Calculated properties

* (001) Pd₃Ni surface in #15, 4.4 Å thick film: r2SCAN meta-GGA work function 5.07 eV
* CoPt₂Cu in #47, neutral vacancy on the copper sublattice (VCu), 32-atom host supercell, chemical potentials taken from the elemental phases: MACE-MPA-0 (machine-learned potential) defect formation energy 1.22 eV
* (001) B1 lead(II) sulfide surface, 14.7 Å thick film: r2SCAN meta-GGA (remark: doubtful: it includes the strain energy of another functional's geometry) surface energy 0.24 J/m²
* Li₃Al₂ in #166: PET-OMat-S (machine-learned potential) energy of formation -0.19 eV per atom
* TiRuO₄ in #109: MACE-MPA-0 (machine-learned potential) shear modulus (Hill average) 75.29 GPa, Young's modulus (Hill average) 202.6 GPa, elastic constant C11 389.8 GPa, elastic constant C12 86.03 GPa, elastic constant C13 173.7 GPa, elastic constant C33 322.7 GPa
* (100) ordered Ta₀.₅Nb₀.₅As₀.₅P₀.₅ surface in #44, 10.1 Å thick film: revPBE density of states within about 0.2 eV of the Fermi level 0.485 states/eV per atom
* strontium chloride (SrCl₂) in #58, (010) face, 6.6 Å thick film: HSE06@PBE electron affinity 2.11 eV
* cesium cobalt trichloride (CsCoCl₃) in #194: r2SCAN meta-GGA largest spin moment on one atom 2.600 μB [experimental value: ordered moment = 3.11 μB (single crystal, for Co, neutron diffraction)]
* ordered CdS₀.₅Se₀.₅ in #160, neutral sulfur on the selenium site (SSe) (site 2 of 2), 32-atom host supercell, chemical potentials taken from the elemental phases: optB88-vdW (remark: doubtful: it includes the strain energy of another functional's geometry) defect formation energy -0.42 eV
* CdO in Fm-3m: DFT (PBE) volume 13.6 Å³ per atom [experimental value: volume = 12.94 Å³/atom (diffraction)]
* cubic cadmium selenide in #216: HSE06@PBE computed widest gap near the Fermi level 1.320 eV, computed gap between filled and empty levels 1.320 eV [experimental value: band gap = 1.7 eV (zincblende, 300 K)]
* ordered Ga₀.₇₅Al₀.₂₅As in #156: PET-OMAD-S (machine-learned potential) volume 22.8 Å³ per atom
* ordered Ge₀.₁Si₀.₉ in #160, phosphorus-for-silicon substitution (PSi) (site 9 of 9), dopant: P, 11.1%: revPBE computed gap between filled and empty levels 0.000 eV
* GaAl₂Sb₃ in #156: r2SCAN meta-GGA lattice constant a 4.347 Å, lattice constant c 21.51 Å
* CuAu-ordered In₀.₅Ga₀.₅P in #115, neutral vacancy on the phosphorus sublattice (VP), periodic cell with 32 atoms: DFT (PBE) (remark: doubtful: the moment doesn't fit the electron count, so bands are partly filled on this k-mesh) net spin moment of the cell 0.635 μB, largest spin moment on one atom 0.042 μB
* thallium arsenic selenide (Tl₃AsSe₃) in #160, neutral thallium self-interstitial (Tlᵢ), 28-atom host supercell, chemical potentials taken from the elemental phases: PET-MAD-S 1.6 (machine-learned potential) defect formation energy 0.39 eV